First-principles data

DFT (PBE) predicts that the potassium phosphide K4P3 [#63] has a theoretical density of 1.911 g/cm³, a mean distance to the closest neighbouring atom of 2.851 angstrom, a unit-cell parameter a of 4.996 angstrom, a lattice parameter b of 11.47 angstrom, a c of 15.12 angstrom and an average first-shell bond length around the P site of 2.197 angstrom. In experiments on K4P3 (Cmcm), a = 5.049, b = 11.197, c = 14.788 Å (diffraction, on the paper's own axes).
RPBE predicts that the cobalt telluride CoTe [#194] has an electronic DOS in a window of about ±0.2 eV centered on the Fermi energy of 0.922 states/eV per atom and a ⟨v_F⟩ of 3.341 10⁵ m/s.
DFT (PBE) predicts that ZnTiCO [R3m] has a volume per atom of 12.8 Å^3/atom.
DFT (PBE) gives the cadmium zinc indium oxide CdZn2In2O6 [#160] (biaxially strained by +0.8% in the (11-20) plane) a conduction-band effective mass of 0.12 m_0.
HSE06@PBE gives Al5InGa2P2As6 [Pm] a theoretical minimum direct band gap of 1.926 eV.
GFN1-xTB (tight binding) gives NbW3S2Se6 [#8] (biaxially strained by +1.6% in the (001) plane) a strain energy of 3.467 meV/atom and an average in-plane stress (σ_xx + σ_yy)/2 (tensile > 0) of 1.737 GPa.
PET-MAD-S 1.6 (machine-learned potential) gives NbSiCSn [#156] a lowest ω_opt(Γ) (< 0 if imaginary) of -86.06 1/cm.
DFT (r2SCAN) predicts that a sheet of SnSb2Te4 (+1.5% equibiaxial in-plane strain) has an electron affinity χ of 4.44 eV.